Calculated properties

We ran DFT (PBE) on HfMoO5 (Pm, no. 6) (uniaxial strain ∥ [100]: -3%) and found that its distance from Mo to its farthest first-shell neighbor is 2.105 Å and its average lateral strain is 0.898 %.

When InGaAl6N8 (Pm, no. 6) (uniaxial strain ∥ [010]: -2.4%) is calculated with DFT (PBEsol), the strain energy is 6.090 meV per atom and the uniaxial normal stress (compression negative) is -7.277 GPa.

We ran GFN1-xTB (tight binding) on SiGe (P3m1, no. 156) (under biaxial strain of +0.75% in the (0001) plane) and found that its calculated minimum direct band gap is 1.189 eV.

When ScGeSe2I (I-4m2, no. 119) is calculated with DFT (PBEsol), the calculated minimum direct band gap is 0.844 eV.

When PdAu7 (Cmmm, no. 65) is calculated with PET-OMAD-S (machine-learned potential), the isotropic shear modulus μ (Hill approximation) is 25.71 GPa and the VRH-averaged elastic modulus E is 73.37 GPa.

As measured, FeNi (P4/mmm) has a volume of 11.49 Å³/atom (diffraction). We ran MACE-MPA-0 (machine-learned potential) on FeNi (R-3m) and found that its volume is 11.4 Å3/atom.

We ran DFT (r2SCAN) on SnGeO4 (Cmmm, no. 65) and found that its wavenumber of the lowest-lying optical phonon at the Brillouin zone centre (negative if imaginary) is 133.0 cm^-1.

When TaNbN2 (P-6m2, no. 187) is calculated with DFT (r2SCAN), the DOS within ~0.2 eV of EF is 0.171 states/eV per atom and the average Fermi velocity is 4.347 10⁵ m/s.